Computed values

* rhombohedral Sn2Cd4SiGeO12 [No. 148]: PBE electron effective mass m* 0.16 mₑ
* BaNiF4 [Cmc21]: PBE+U highest spin moment of any atom 1.830 μB; vs lab value: ordered moment 2 μB (for Ni, approximate, moments along b)
* Fe3AlSi [Pm-3m]: PBEsol (remark: doubtful) density of states N(E) averaged over approximately E_F ± 0.2 eV 0.617 states/eV per atom, spin polarisation in the vicinity of the Fermi level -4.53 %
* Ba2HfPbO6 [P4/mmm]: HSE06@PBE calculated VBM–CBM gap 1.21 eV
* tetragonal ZnSnS2 [No. 99], at 2 gigapascals: PBE (remark: doubtful) density of states N(E) averaged over approximately E_F ± 0.4 eV 0.192 states/eV per atom
* monoclinic WZn6TeN8 [No. 6], +2.4% strain along [001], no Poisson relaxation: HSE06@PBE calculated lowest direct band-gap energy E_dir 2.568 eV
* orthorhombic HfZrO4 (hafnium zirconate) [No. 59], biaxially strained by -2% in the (001) plane: PET-MAD-S 1.6 (machine-learned potential) mean atomic volume 10.9 Å3/atom
* orthorhombic GaScN2 [No. 59]: PBE mean atomic volume 10.7 Å3/atom
* trigonal Cd2HgTe3 [No. 156]: PBEsol mean atomic volume 34.4 Å3/atom
* RuCo3Si4 [R3], -0.5% uniaxial strain along [1-100]: PBEsol magnetic moment per atom 0.10 Bohr magnetons per atom
* ScTaSb2Cl2 [P2/m]: PBE+D3(BJ) ρ_calc 6.509 g/cm³, mean distance to the closest neighbouring atom 2.635 Å, a-axis length 6.498 Å, lattice parameter b 3.140 Å, c-axis length 6.784 Å, conventional unit cell angle β 95.13 degrees
* InN (indium mononitride): GFN1-xTB (tight binding) (remark: without LO-TO splitting) highest-frequency Γ mode without LO–TO splitting 432 1/cm; vs lab value: InN (F-43m): highest zone-centre phonon 457 cm⁻¹ (film, Raman scattering)